Crystal & Symmetry & Case & Theory & Result & experimental value \\
\hline
low-cristobalite aluminum phosphate & C222$_{1}$ & - & r2SCAN shifted to the HSE06 gap & direct absorption onset at α = 1 μm⁻¹ 9.03 eV; calculated offset of the absorption onset above the band gap 1.57 eV; direct absorption onset at α = 10 μm⁻¹ 9.56 eV; linear absorption coefficient (direct transitions, 589 nm) 0.00 per μm; ideal PCE at 0.5 μm absorber thickness (direct transitions only) 0.0 % & - \\
2H-copper gallium oxide & P6$_{3}$/mmc & - & r2SCAN & rate of change of the band gap with pressure 27.4 meV/GPa; calculated volume deformation potential of the band gap a$_{V}$ -4.56 eV; calculated volume deformation potential of the minimum direct band gap -5.39 eV; modulus of hydrostatic compression 166 GPa & CuGaO2 (delafossite, R-3m): bulk modulus 202 GPa (powder) \\
CsCl-type CoSi & Pm-3m & - & r2SCAN & average net Bader charge per Co atom -0.43 e; average net Bader charge per Si atom 0.43 e & - \\
C$_{10}$H$_{18}$ & P2$_{1}$/c & - & r2SCAN with spin–orbit coupling & SOC-induced valence-band spin splitting 0.00 meV; linear spin-splitting coefficient for holes 0.00 eV Å; conduction band spin-splitting energy 0.00 meV; spin-splitting parameter α of the conduction band 0.00 eV Å & - \\
NTi$_{3}$Zn & Pm$\bar{3}$m & - & r2SCAN & σ$_{abs}$/V for a small spherical nanoparticle in water at λ = 400–700 nm 14 μm²/μm³; σ$_{abs}$/V for a small spherical nanoparticle in water at λ = 700–1350 nm 3.9 μm²/μm³ & - \\
K3WOS3Cl & Pca21 & - & r2SCAN+rVV10 & mean atomic volume 26.2 Å³/atom & volume 27.15 Å³/atom (diffraction) \\
BGeNdO$_{5}$ & P2$_{1}$/c & - & r2SCAN & stiffness coefficient c$_{44}$ 70.1 GPa; stiffness coefficient c$_{55}$ 69.0 GPa; stiffness coefficient c$_{66}$ 73.2 GPa; stiffness coefficient c$_{15}$ -13.5 GPa; stiffness coefficient c$_{25}$ -2.0 GPa; stiffness coefficient c$_{35}$ -14.3 GPa & - \\
As$_{2}$CuLa$_{2}$O$_{2}$Rh & P$\bar{4}$m2 & - & r2SCAN & shear modulus G 39.9 GPa; elastic modulus 105 GPa; Poisson ratio (ν) 0.31; crystallographic density D$_{x}$ 7.13 g/cc; modulus of hydrostatic compression 89.5 GPa; elastic anisotropy (universal index) 0.37 & - \\
Cd4CrPaO8 & R3m & - & r2SCAN+U & protactinium 5f occupation number per atom 1.4; mean energy of the filled protactinium 5f states measured from the valence band edge -3.24 eV; oxygen 2p occupation number per atom 5.0; mean energy of the filled oxygen 2p states measured from the valence band edge -2.78 eV & - \\
AgGdSi & P$\bar{6}$2m & 155Gd Mössbauer spectrum & r2SCAN & gadolinium isomer shift δ$_{IS}$ (rel. to source in SmPd$_{3}$ matrix) 0.45 mm/s; electric field gradient asymmetry η at the gadolinium nucleus 0.43 & - \\
β-LiSn & I4$_{1}$/amd & - & r2SCAN & bare Drude plasma energy 4.84 eV; energy of the lowest-lying plasmon 13.10 eV; LSPR quality factor −ε′/ε″ (λ = 633 nm) 0.18; solar absorptance α$_{s}$ (opaque) 35 %; visible light transmittance of a 10 nm film 16 %; spectral width of the indefinite-permittivity range 0.00 eV & - \\
AlAuHf & P$\bar{6}$2m & - & r2SCAN & solar absorptance α$_{s}$ (opaque) 46 %; visible light transmittance of a 10 nm film 21 %; spectral width of the indefinite-permittivity range 0.00 eV; absorptive part ε$_{2}$ of the interband dielectric function averaged from 800 to 2500 nm 32 & - \\